Calculated properties

GGA-PBEsol gives SrZn2P2 (No. 164) ([11-20], [0001] shear strain component = +4.5%) (remark: without LO-TO splitting) a highest-frequency Γ mode without LO–TO splitting of 297 1/cm. Measurements on SrZn2P2 (P-3m1) find a highest zone-centre phonon of 313 cm⁻¹ (film, Raman).